Calculated properties

## Al1 Cu1 In4 Se8 (#111)
LDA results
computed band gap: 0.2 eV

## Ga7 P5 Sb2 (#160)
PET-OMat-S (machine-learned potential) results
elastic constant C44: 32.66 GPa
polycrystalline Poisson's ratio ν (Hill average): 0.250
empirical-model Hv: 5.582 GPa
longitudinal sound speed in the polycrystalline material: 4.955 km/s
S-wave velocity of the polycrystalline material: 2.862 km/s
Debye temperature ΘD from the average sound velocity: 331.2 K

## ordered BaHf0.5Zr0.5O3 (#225), -3% biaxial strain in (001), no Poisson relaxation
HSE06 results
computed minimum direct band gap: 4.972 eV
energy difference ΔE with respect to the unstrained lattice: 39.65 meV/atom
mean in-plane normal stress in the tension-positive convention: -15.30 GPa

## LaMn2Si2 (I4/mmm)
PBEsol+DMFT results
maximum PM-phase persistent d-shell moment: 1.933 μ_B
maximum short-time (τ = 0) d-shell moment: 2.627 μ_B

## Ag2 Al1 La1 Mg1 (#119)
PET-OMat-S (machine-learned potential) results
elastic constant C11: 63.03 GPa
elastic constant C12: 64.69 GPa
elastic constant C13: 53.87 GPa
elastic constant C33: 80.53 GPa
elastic constant C44: 25.15 GPa

## Pb2GeSn (P3m1), -1.6% biaxial strain in the (0001) plane
r2SCAN results
remark: without LO-TO splitting
highest phonon wavenumber at q = 0 (without LO–TO splitting): 183 cm⁻¹

## In5GaN2Bi4 (C2)
HSE06 results
remark: doubtful
density of states within about 0.4 eV of the Fermi energy: 0.329 states/eV per atom

## Al1 Cu1 Hf2 (#47)
r2SCAN results
E_f: -0.2 eV/atom

## Ca1 N1 Pd1 (#131), cell parameters taken from CaNiN
r2SCAN results
⟨dNN⟩: 2.006 angstrom
Pd-site bond length averaged over the 2 nearest neighbours: 1.762 angstrom

## Al4 In1 N2 P3 (#160), +1% biaxial strain parallel to (10-10)
HSE06 results
computed minimum direct band gap: 0.444 eV
energy difference ΔE with respect to the unstrained lattice: 2.252 meV/atom
mean in-plane normal stress in the tension-positive convention: 2.139 GPa

## Ca4 F4 S1 Se1 (#65)
PBEsol results
atomic volume: 17 Å³ per atom

## ZnTe (F-43m), +2.4% uniaxial strain along [001]
revTPSS results
computed minimum direct band gap: 1.453 eV
experiment: unstrained ZnTe (F-43m): band gap 2.39 eV (2 K)